DFT results

formula & symmetry & method & V/N [Å^3/atom] & experiment \\
\hline
rhombohedral Nd$_{3}$AsTe$_{3}$ & No. 161 & r2SCAN+rVV10 & 29.4 & - \\
rock-salt SrS & - & r2SCAN+rVV10 & 27.2 & volume = 27.26 Å³/atom (diffraction) \\
hexagonal Ti$_{4}$Ni$_{3}$Pd$_{9}$ & No. 194 & r2SCAN meta-GGA & 14.0 & - \\
orthorhombic Ti$_{5}$AlGeSi$_{8}$ & No. 38 & r2SCAN meta-GGA & 14.5 & - \\
cubic AgMg$_{6}$ScS$_{8}$ & No. 225 & r2SCAN meta-GGA & 18.1 & - \\
Si39BC39As & P1 & r2SCAN meta-GGA & 10.4 & - \\
orthorhombic VFe$_{6}$Si$_{6}$ & No. 71 & r2SCAN meta-GGA & 12.1 & - \\
triclinic Pt$_{12}$AlSn$_{8}$Sb$_{3}$Te$_{12}$ & No. 1 & r2SCAN+rVV10 & 23.0 & - \\
PdAg2 & I4/mmm & r2SCAN+rVV10 & 16.1 & - \\
K2TaWO6 & Fm-3m & r2SCAN meta-GGA & 12.4 & - \\
trigonal Ru$_{3}$Pt & No. 164 & r2SCAN meta-GGA & 14.0 & - \\
orthorhombic La$_{3}$In$_{2}$Se$_{5}$ & No. 65 & rev-vdW-DF2 & 28.8 & - \\
KNbO3 & Pm-3m & r2SCAN meta-GGA & 12.8 & KNbO3 (P4mm): volume = 12.98 Å³/atom (diffraction) \\
orthorhombic MnIn$_{4}$ON$_{4}$ & No. 36 & r2SCAN+rVV10 & 15.0 & - \\
Ru6PdPt6Au8 & C2/m & r2SCAN meta-GGA & 15.6 & - \\
orthorhombic Hf$_{3}$Ni$_{2}$Si & No. 63 & r2SCAN meta-GGA & 16.6 & - \\